Simulation summary

Task: estimate the r2SCAN result for a (101̄0) slab of CoF₃ (space group R3̄c) (thickness t = 7.4 Å) (remark: not the ground state).
Answer: largest spin moment on one atom 3.104 μB

Task: estimate the r2SCAN+D4 result for silicon replacing nitrogen in c-BN (site fraction 1/27).
Answer: largest spin moment on one atom 0.191 μB

Q: What does WC give for a neutral magnesium vacancy defect (site 2 of 2) in ordered Mg₀.₇₅Zn₀.₂₅O (space group R3̄m) (calculated in a cell of 32 atoms)?
A: The largest spin moment on one atom is 0.212 μB.

Q: What does PBEsol give for the (10-10) surface of MnFeTe2 (space group P-3m1) (7.0 Å film)?
A: The largest spin moment on one atom is 3.387 μB.

Q: What does PBEsol give for GeCrTe₃ (space group R3̄)?
A: The largest spin moment on one atom is 3.066 μB.
When GeCrTe3 (R-3) is measured, the ordered moment is 3 μB (layered van der Waals crystal, ferromagnetic, single crystal, for Cr, 10 K, magnetization).

Task: estimate the PBEsol result for arsenic replacing carbon (site 6 of 6) in TiSiC₂ (space group P3m1) (site fraction 1/18).
Answer: largest spin moment on one atom 0.101 μB

Task: estimate the LDA (VWN)+U result for a 2D sheet of rhombohedral CrCl₃ (2-layer).
Answer: largest spin moment on one atom 2.913 μB

Q: What does PBEsol give for AgCrSeTe (space group Cm)?
A: The largest spin moment on one atom is 2.740 μB.

Q: What does r2SCAN give for Ti2Rh5Cu2Al5 (space group P4mm) (remark: doubtful)?
A: The largest spin moment on one atom is 0.439 μB.

Task: estimate the PBEsol result for niobium replacing hafnium (site 2 of 2) in ordered Hf₀.₇₅Zr₀.₂₅O₂ (space group Pmm2) (site fraction 1/6).
Answer: largest spin moment on one atom 0.731 μB

Q: What does r2SCAN give for a 2D sheet of MnBiSbTe₄ (space group R3m) (2-layer)?
A: The largest spin moment on one atom is 4.320 μB.

Q: What does PBEsol give for a 2D sheet of ScFeCl₆ (space group R3) (2-layer)?
A: The largest spin moment on one atom is 3.807 μB.

Task: estimate the r2SCAN result for MgP₂TiS₆ (space group C2) (remark: not the ground state).
Answer: largest spin moment on one atom 1.258 μB

Q: What does HSE06+D3(BJ)-ATM give for Hf₂TiVO₈ (space group P1̄)?
A: The largest spin moment on one atom is 0.802 μB.

Task: estimate the PBE result for NaFeAs (space group P4/nmm).
Answer: largest spin moment on one atom 1.823 μB
When it is measured, the ordered moment is 0.1 μB (for Fe, roughly, in the orthorhombic phase that forms on cooling).

Task: estimate the HSE03 result for AgP2VSe6 (space group C2).
Answer: largest spin moment on one atom 1.953 μB